tetragonal scheelite BiVO4 by HSE06 → calculated minimum direct energy gap 3.475 eV, reciprocal of the direction-averaged inverse hole effective mass 1.101 m0
KBiSTe (R3m) by LDA → calculated minimum direct energy gap 1.411 eV
ordered Cs2Rb0.5K0.5As (P-6m2, hexagonal), using the Cs4RbKSb2 cell parameters by r2SCAN (remark: doubtful: the gap is so narrow that the bands may be crossed or inverted) → calculated minimum direct energy gap 0.283 eV
ordered PbSe0.5Te0.5 (Pmn2_1, orthorhombic) by mTASK → calculated minimum direct energy gap 1.476 eV [experiment: PbSe0.5Te0.5 (alloy, Fm-3m): band gap = 0.3 eV (300 K, optical gap)]